Within Stillinger-Weber (force field), CdZn4Se4Te (space group R3m) (+1.6% biaxial strain in the (11-20) plane) is found to have an atomic volume of 25.3 Å^3/atom. WRh2 (space group Cmcm, #63) was studied in DFT (r2SCAN), where its enthalpy of formation equals -0.22 eV/atom. LiCa2AgBr6 (space group R3, #146) (uniaxial [1-100] strain of +1.5%) was studied in hybrid DFT (HSE06), where its computed energy band gap equals 4.58 eV. Within PET-OMAD-S (machine-learned potential), hcp Pd (space group P63/mmc, #194) is found to have an atomic volume of 14.6 Å^3/atom. Experiment gives Pd (Fm-3m) a volume of 14.71 Å³/atom (diffraction). CaSn3Se4 (space group Pm-3m) was studied in DFT-PBEsol, where its Debye characteristic temperature from elastic data equals 252.1 K. Within DFT (r2SCAN), Cu2ZnSiSe2Te2 (space group Fmm2) (-1% uniaxial strain along [001]) is found to have a computed energy band gap of 0.34 eV. Al4AuCu (space group I422) was studied in hybrid DFT (HSE06), where its enthalpy of formation equals -0.19 eV/atom. Within PET-OMat-S (machine-learned potential), Na2MnGeS4 (space group I-4, #82) is found to have a Voigt–Reuss–Hill shear modulus of 7.42 GPa, a Young's modulus E in the Hill approximation of 20.62 GPa, a maximum zone-centre vibrational frequency of the computational cell of 382.3 cm-1, a Hill-averaged Poisson ratio of 0.389, a v_L (polycrystal) of 3.971 km/s and a polycrystalline transverse sound velocity of 1.691 km/s. Within HISS, Ti2Se3 (space group R-3c) (+1% biaxial strain in the (0001) plane) (remark: without LO-TO splitting) is found to have a highest Γ-point phonon frequency of 389 cm-1. MgZr2Rh (space group P4mm, #99) (under 1.5 GPa) was studied in hybrid DFT (HSE06) (remark: without LO-TO splitting), where its highest Γ-point phonon frequency equals 292 cm-1. In5NP2As2 (space group R3m, #160) (under 2 GPa) was studied in hybrid DFT (HSE06), where its atomic volume equals 23.9 Å^3/atom. In2S (space group Cmcm) was studied in r²SCAN+D4+SOC, where its computed energy band gap equals 0.00 eV. Within rev-vdW-DF2, Ti3Rh2Pt (space group P4/mmm, #123) is found to have a near-Fermi-level density of states (DOS, window half-width ≈ 0.2 eV) of 1.165 states/eV per atom. NaS2F2 (space group C2/m, #12) was studied in DFT-PBEsol, where its lowest optical phonon frequency at Γ (imaginary shown as negative) equals -77.54 cm-1. Within r²SCAN+D3(BJ), VTe2 (space group R3m) is found to have a near-Fermi-level density of states (DOS, window half-width ≈ 0.2 eV) of 0.214 states/eV per atom, an average v_F of 1.861 10⁵ m/s, a spin polarization ratio near the Fermi energy of 74.41 % and a largest on-site spin moment of 1.281 μB. Within DFT (LDA), Zr6ScGa2N3 (space group C2/m, #12) (remark: doubtful: it includes the strain energy of another functional's geometry) is found to have an enthalpy of formation of -1.22 eV/atom. Ba3SrNb2O9 (space group P-3m1, #164) (uniaxial [11-20] strain of +3%) was studied in GLLB-SC, where its computed minimum direct band gap equals 5.466 eV. Within PET-MAD-S 1.6+D3(BJ) (machine-learned potential), MgI2 (space group R-3m, #166) is found to have an atomic volume of 33.9 Å^3/atom. Experimentally, MgI2 (P-3m1) has a volume of 34.18 Å³/atom (150 K, diffraction). Within hybrid DFT (HSE06), Ti3Sn (space group Pm-3m, #221) (uniaxial [111] strain of +1%) is found to have a near-Fermi-level density of states (DOS, window half-width ≈ 0.2 eV) of 0.844 states/eV per atom, a strain energy of 1.388 meV atom⁻¹ and an axial stress under uniaxial loading (tensile positive) of 2.395 GPa. ScMnAu4 (space group P4/mmm, #123) was studied in PET-OMat-S (machine-learned potential), where its atomic volume equals 17.8 Å^3/atom. TiAg5 (space group P4/mmm, #123) (in the unit cell of HfAg5) was studied in DFT (r2SCAN), where its magnetic moment equals 0.22 μ_B/atom. Within optB86b-vdW, Au6In (space group C2/m) (remark: doubtful: it includes the strain energy of another functional's geometry) is found to have an enthalpy of formation of -0.07 eV/atom. Within optB88-vdW, In3NAs2 (space group P3m1, #156) ((10-10) biaxial strain, ε_∥ = +2%, ε_⊥ = 0) is found to have a computed energy band gap of 0.00 eV. Within DFT-PBEsol, B2 PdCu is found to have a near-Fermi-level density of states (DOS, window half-width ≈ 0.4 eV) of 1.135 states/eV per atom, a Voigt–Reuss–Hill shear modulus of 52.62 GPa, a Young's modulus E in the Hill approximation of 144.2 GPa, a C11 of 208.1 GPa, a C12 of 173.3 GPa and a C44 of 105.8 GPa.